Simulation summary

| Crystal | Symmetry | Functional | Remark | Result | expt. |
|---|---|---|---|---|---|
| BaLa2S4 | Cc | HSE06 | - | calculated bandgap energy 2.98 eV | - |
| RuOCl2 | Immm, no. 71 | r²SCAN+rVV10 | - | calculated bandgap energy 0.82 eV | - |
| LiCa6Al | I4/mmm, no. 139 | r2SCAN | - | ΔEf -0.06 eV atom⁻¹ | - |
| Cs2KAs | F-43m, no. 216 | r²SCAN+rVV10 | - | magnetic moment 0.00 Bohr magnetons per atom | - |
| NaZnF3 | Pnma, no. 62 | HSE06 | - | calculated Eg (direct) 6.39 eV | - |
| Ni2MnCl6 | Pnnm, no. 58 | r²SCAN+U+rVV10 | - | largest atomic magnetic moment 4.44 μ_B; saturation magnetic polarisation Js 0.00 T; energy by which FM order is favored over the best competing order -46 meV per magnetic atom | - |
| FeVO3 | R-3, no. 148 | r²SCAN+U | - | magnetic moment 0.60 Bohr magnetons per atom | FeVO3 (phase not stated): saturation moment per atom = 0.03 μB (4.2 K, at 11 kG, weak net moment, vibrating coil magnetometer) |
| LiCdAlF6 | R-3 | r²SCAN+rVV10 | - | B0 21 GPa | - |
| Ga4As2O9 | P321, no. 150 | r²SCAN+rVV10 | - | B0 63 GPa | - |
| Rb(ClO4)Ne | Cmcm, no. 63 | r2SCAN | - | atomic volume 18.5 Å^3/atom | - |
| NaLiMn2O5 | P-1, no. 2 | r²SCAN+U | - | calculated bandgap energy 2.31 eV | - |
| MgAuAs | P6_3mc, no. 186 | r2SCAN | - | magnetic moment 0.00 Bohr magnetons per atom | - |
| Ta4As3Te | P-6m2, no. 187 | r2SCAN | - | atomic volume 18.3 Å^3/atom | - |
| BiB3O6 | C2, no. 5 | r²SCAN+rVV10 | - | atomic volume 10.8 Å^3/atom | volume = 11.13 Å³/atom (diffraction) |
| cubic perovskite RbCaF3 | - | r2SCAN | - | B0 55 GPa | bulk modulus = 50 GPa (295 K, high-pressure neutron powder diffraction) |
| double perovskite K2LiScF6 | - | r2SCAN | - | ΔEf -3.61 eV atom⁻¹ | - |
| LiBaAlF6 | F-43m, no. 216 | r²SCAN0 | - | calculated Eg (direct) 11.58 eV; volumetric mass density 4.06 g/cc; formation energy ΔEcp relative to the most competing phases 40 meV per atom | - |
| CuB4S2 | F23, no. 196 | r²SCANh | - | ΔEf -0.40 eV atom⁻¹ | - |
| La3MgC | Pm-3m, no. 221 | r2SCAN | - | atomic volume 29.8 Å^3/atom | - |
| cubic Sm2O3 | - | HSE06 | 4f levels left out | calculated bandgap energy 5.28 eV | band gap = 5.0 eV (cubic) |
| rock-salt MgS | Fm-3m | r²SCAN+rVV10 | - | magnetic moment 0.00 Bohr magnetons per atom | - |
| SrBiCo2O6 | C2 | r2SCAN | - | largest atomic magnetic moment 2.57 μ_B; saturation magnetic polarisation Js 0.00 T; energy by which FM order is favored over the best competing order -5 meV per magnetic atom | - |
| Zr2Fe3Al | P6_3/mmc, no. 194 | r2SCAN | - | ΔEf -0.31 eV atom⁻¹ | - |
| KLiBeTe2 | I-4m2, no. 119 | G0W0 from r²SCAN | - | minimum direct G0W0 band gap (r2SCAN starting point) 3.70 eV; minimum direct gap minus fundamental gap from G0W0 on top of r2SCAN 0.00 eV | - |
| LaPtAl | P2_1/c, no. 14 | r2SCAN | - | ΔEf -1.03 eV atom⁻¹ | - |
| BaFe2Se3 | Amm2, no. 38 | r²SCAN+rVV10 | - | largest atomic magnetic moment 3.17 μ_B; saturation magnetic polarisation Js 0.00 T; energy by which FM order is favored over the best competing order -173 meV per magnetic atom | BaFe2Se3 (Pnma): ordered moment = 2.75 μB (for Fe, at 5 K, by neutron diffraction, on a powder) |
| RbNdTe2 | P6_3/mmc, no. 194 | PBE | - | ΔEf -1.41 eV atom⁻¹ | - |
| CaCoO2 | I-42d, no. 122 | r²SCAN+U | - | ΔEf -2.15 eV atom⁻¹ | - |
| ThIrGe3 | I4mm, no. 107 | r2SCAN | - | volumetric mass density 10.91 g/cc; atomization energy per atom 5.59 eV atom⁻¹; DOS at EF 0.32 per eV per atom | - |
| antifluorite K2PdCl6 | - | an optimally tuned hybrid with spin-orbit coupling | - | calculated bandgap energy 3.28 eV | - |
| BaH3BO4 | R3, no. 146 | r²SCAN+rVV10 | - | magnetic moment 0.00 Bohr magnetons per atom | - |
| CsPb2FeO6 | C2/m, no. 12 | r²SCAN+rVV10 | - | B0 50 GPa | - |